As measured, unstrained RhAs (Pnma) has a volume of 15.09 Å³/atom (diffraction). PET-OMAD-S (machine-learned potential) predicts that MnP-type rhodium monoarsenide (+0.8% [001] uniaxial strain) has an atomic volume of 15.4 Å^3/atom.
DFT (LDA) gives hexagonal MnPdP (P-62m) (magnetic configuration: parallel) an atomic volume of 12.7 Å^3/atom.
DFT-PBEsol gives Ti6GeSb (Pm-3) an atomic volume of 16.3 Å^3/atom.
DFT-PBEsol predicts that Ge4SO7 (R3) has an atomic volume of 10.0 Å^3/atom.